PET-OMat-S (machine-learned potential) run on AgP2BiSe6 (P2_1) finished: bulk modulus = 14 GPa
GGA-PBE run on CuPt-ordered InGaP2 finished: lattice constant a = 4.051 Å, lattice constant c = 19.92 Å
GGA-PBE run on Fe5CuPd2N2 (I4/mmm) finished: volume = 12 Å³ per atom
HSE run on WMoS4 (P-6m2), chromium incorporated on the molybdenum sublattice (Cr_Mo), under +3% of biaxial strain in the (0001) plane, 1 in 4 (remark: doubtful) finished: computed widest gap near the Fermi level = 0.603 eV, computed gap between filled and empty levels = 0.603 eV [observed: undoped WMoS4 (alloy, P63/mmc): band gap 1.4 eV (photoluminescence at ambient conditions)]
r2SCAN+rVV10 run on La2YLuO6 (Pm), nitrogen incorporated on the oxygen sublattice (N_O) (next to 2 La, 2 Lu and 1 Y), 1 in 24 finished: net spin moment of the cell = 1 μB, largest spin moment on one atom = 0.735 μB
GGA-PBE run on W2Mo (Fmmm), (010) surface, 6.7 Å film finished: work function = 4.8 eV
GGA-PBE run on ZnCd3Se4 (P-43m), neutral selenium-site vacancy (V_Se), 32-atom cell, from the pure elements finished: defect formation energy = 2.5 eV
GGA-PBE run on GaAlNP (R3m), (11-20) surface, 5.2 Å film finished: surface energy = 0.6 J/m²
GGA-PBEsol run on Cd2AsCl (R3m), (11-20) surface, 8.8 Å film finished: computed smallest direct gap = 0.841 eV
GGA-PBE run on Si3Ge (P-4m2) finished: density = 3.080 g/cm³, mean distance to the nearest neighbour = 2.385 Å, mean distance from Ge to its 4 nearest neighbours = 2.414 Å, mean distance from Si to its 4 nearest neighbours = 2.389 Å
GGA-PBEsol run on K2TiF6 (P-3m1), (10-10) surface, 19.8 Å film finished: electron affinity = 2.5 eV
MACE-MPA-0 (machine-learned potential) run on hexagonal Laves phase CaMg2 finished: volume = 28 Å³ per atom [observed: volume 28.74 Å³/atom (293 K, diffraction)]
EAM (force field) run on TiMoAl4 (P2/m), (100) surface, 12.2 Å film finished: surface energy = 1.5 J/m²
GGA-PBEsol run on TiNb4AlC2 (P-6m2), cadmium incorporated on the aluminum sublattice (Cd_Al), 1 in 4 finished: mean distance from the doped site to its 12 nearest neighbours = 2.993 Å
HSE run on CdZnTe2 (R3m) finished: computed widest gap near the Fermi level = 1.448 eV, computed gap between filled and empty levels = 1.448 eV
GGA-PBE run on Fe2CoAu (Pmmm), (110) surface, 6.5 Å film (remark: doubtful) finished: spin polarisation near the Fermi level = -62.12 %
PET-OMAD-S+D3(BJ) (machine-learned potential) run on BiSbSeTe2 (Pm) finished: bulk modulus = 44 GPa
GGA-PBEsol run on Pd4TeSe7 (P3m1) finished: volume = 20 Å³ per atom
GGA-PBE run on Ti12In2GaSn (P-6m2) (remark: doubtful: it includes the strain energy of another functional's geometry) finished: energy of formation = -0.2 eV per atom
GGA-PBE run on AgCuAl2 (P-6m2), (11-20) surface, 5.7 Å film (remark: doubtful: it includes the strain energy of another functional's geometry) finished: surface energy = 0.9 J/m²
GGA-PBE run on NbWS4 (Cm), isolated sheet, 1 layer finished: density of states within about 0.2 eV of the Fermi level = 0.452 states/eV per atom
SevenNet-l3i5+D3(BJ) (machine-learned potential) run on Al3PAs2 (Imm2), neutral Al vacancy (next to 3 As and 1 P), 54-atom cell, from the pure elements finished: defect formation energy = 2.4 eV
PBE+D3(BJ) run on MgNSe3 (R-3) finished: energy of formation = -0.1 eV per atom
MACE-MPA-0 (machine-learned potential) run on Al3InP2Sb2 (P1), neutral indium-on-aluminum antisite (In_Al) (site 1 of 3), 32-atom cell, from the pure elements finished: defect formation energy = 0.6 eV
PBE+D3(BJ) run on GeSi5N8 (I-4), neutral silicon-site vacancy (V_Si) (site 1 of 2), 28-atom cell finished: computed widest gap near the Fermi level = 2.643 eV, computed gap between filled and empty levels = 0.000 eV
GGA-PBE run on Y3Ag2 (P4/mbm), (100) surface, 4.2 Å film finished: mean distance to the nearest neighbour = 2.997 Å, distance between the film's outermost nuclei = 2.395 Å, shortest distance between two atoms = 2.966 Å
PBE0@PBE run on thortveitite-type cadmium pyroarsenate, (110) surface, 11.1 Å film finished: ionization potential = 9.0 eV
LDA run on NbMoS3Se (P3m1), bromine incorporated on the sulfur sublattice (Br_S) (site 2 of 3), 1 in 12 finished: density of states within about 0.4 eV of the Fermi level = 0.345 states/eV per atom
r²SCAN run on FeAsS (P21/c) finished: computed band gap = 0.9 eV [observed: band gap 0.78 eV]
PBE+D3(BJ) run on GaAlP2 (P3m1), Si substituting for Ga, 1 in 9 (remark: doubtful) finished: net spin moment of the cell = 0.010 μB, largest spin moment on one atom = 0.001 μB
rVV10 run on Sn (tin) (P6_3/mmc), (0001) surface, 23.0 Å film, hydrogen-capped (remark: doubtful) finished: density of states within about 0.2 eV of the Fermi level = 0.035 states/eV per atom
SevenNet-0 (machine-learned potential) run on Li4AlTaO6 (Amm2) finished: lowest optical phonon at the zone centre (negative if imaginary) = 140.0 cm⁻¹